compound & symmetry & case & expt. & functional & remark & result \\
\hline
trigonal ordered Cd$_{0.5}$Hg$_{0.5}$S$_{0.5}$Se$_{0.5}$ (11$\bar{2}$0) surface & P3m1 & 6.4-Å-thick slab & - & PBEsol & - & computed lowest direct band-gap energy E$_{dir}$ 1.491 eV \\
alpha-cristobalite BeF$_{2}$ (001) surface & - & 6.6-Å-thick slab & - & GW (G₀W₀@r²SCAN) & doubtful & computed lowest direct band-gap energy E$_{dir}$ 12.65 eV \\
trigonal CaAg$_{2}$S$_{2}$ (11$\bar{2}$0) surface & P$\bar{3}$m1 & 10.3-Å-thick slab & - & TM & - & computed lowest direct band-gap energy E$_{dir}$ 1.023 eV \\
trigonal RbPtO$_{6}$I (11$\bar{2}$0) surface & P312 & 10.4-Å-thick slab & - & vdW-DF2 & - & computed lowest direct band-gap energy E$_{dir}$ 0.929 eV \\
monoclinic AuI & C2/m & - & - & PBEsol+D3(BJ) & - & computed lowest direct band-gap energy E$_{dir}$ 1.290 eV \\
orthorhombic MgCdZnTe$_{3}$ & Imm2 & - & - & mTASK & - & computed lowest direct band-gap energy E$_{dir}$ 2.752 eV \\
tetragonal Cs$_{2}$SbOF$_{5}$ & I4mm & - & - & r2SCAN & - & computed lowest direct band-gap energy E$_{dir}$ 4.000 eV \\
trigonal NaAg$_{2}$TlSe$_{2}$ (11$\bar{2}$0) surface & P$\bar{3}$m1 & 8.9-Å-thick slab & - & HSE06 & - & computed lowest direct band-gap energy E$_{dir}$ 1.496 eV \\
rhombohedral ZnO (11$\bar{2}$0) surface & R3m & 8.1-Å-thick slab & bulk ZnO (P63mc): band gap = 3.4 eV & HSE06 & - & computed lowest direct band-gap energy E$_{dir}$ 2.900 eV \\
Al2PAs & R-3m & (11-20) surface, 3.6 Å film & - & r²SCAN+D4 & - & computed lowest direct band-gap energy E$_{dir}$ 0.525 eV \\
rhombohedral CdIn$_{4}$P$_{4}$Se (11$\bar{2}$0) surface & R3m & 8.4-Å-thick slab & - & HSE12 & - & computed lowest direct band-gap energy E$_{dir}$ 2.159 eV \\
tetragonal MgAg$_{2}$SiTe$_{4}$ & I$\bar{4}$2m & - & - & HSE06 & - & computed lowest direct band-gap energy E$_{dir}$ 1.451 eV \\
SrAs & P-6m2 & (11-20) surface, 12.0 Å film & - & HSE06 & - & computed lowest direct band-gap energy E$_{dir}$ 0.253 eV \\
RbMgSbBr6 & P312 & - & - & HSE06 & - & computed lowest direct band-gap energy E$_{dir}$ 3.826 eV \\
KScSe$_{2}$ & - & (11-20) film, ~14 Å thick, indexed on the ordered crystal's axes & - & LDA & - & computed lowest direct band-gap energy E$_{dir}$ 1.292 eV \\
orthorhombic Mg$_{3}$S$_{2}$Se & Immm & - & - & HISS & - & computed lowest direct band-gap energy E$_{dir}$ 3.774 eV \\
In4S3Se3 & Pm & - & - & r²SCAN+D3(BJ)-ATM+SOC & - & computed lowest direct band-gap energy E$_{dir}$ 0.916 eV \\
orthorhombic Mg$_{2}$HgS$_{3}$ (010) surface & Fdd2 & 18.2-Å-thick slab & - & r2SCAN & - & computed lowest direct band-gap energy E$_{dir}$ 2.381 eV \\
tetragonal B$_{2}$CS & I$\bar{4}$2d & - & - & HSE06 & - & computed lowest direct band-gap energy E$_{dir}$ 2.213 eV; m$_{h}$* (harmonic average over directions) 0.326 m_0 \\
orthorhombic Fr$_{4}$RbBr$_{5}$ (010) surface & Immm & 3.6-Å-thick slab & - & HSE06 & - & computed lowest direct band-gap energy E$_{dir}$ 4.872 eV \\
trigonal HgZn$_{2}$Te$_{3}$ & P3m1 & - & - & HSE06@PBE & - & computed lowest direct band-gap energy E$_{dir}$ 0.998 eV \\
tetragonal Pb$_{3}$Sn$_{2}$SeTe$_{4}$ (100) surface & I4/mmm & 8.9-Å-thick slab & - & HISS & - & computed lowest direct band-gap energy E$_{dir}$ 1.024 eV \\
monoclinic MgZn$_{2}$Se$_{2}$Te (010) surface & Cm & 4.2-Å-thick slab & - & HSE06 & - & computed lowest direct band-gap energy E$_{dir}$ 3.568 eV \\
rhombohedral ordered BaSe$_{0.5}$Te$_{0.5}$ (11$\bar{2}$0) surface & R$\bar{3}$m & 4.8-Å-thick slab & - & HSE06 & - & computed lowest direct band-gap energy E$_{dir}$ 3.162 eV \\